First-principles data

At the r²SCAN+rVV10 level, VRbHSe [P4/mmm, No. 123] shows a cell volume per atom of 21.2 Å3/atom.
At the PBE level, TiSi2 [P6_422, No. 181] shows a cell volume per atom of 14.2 Å3/atom. Measurements on TiSi2 (Fddd) find a volume of 14.14 Å³/atom (diffraction).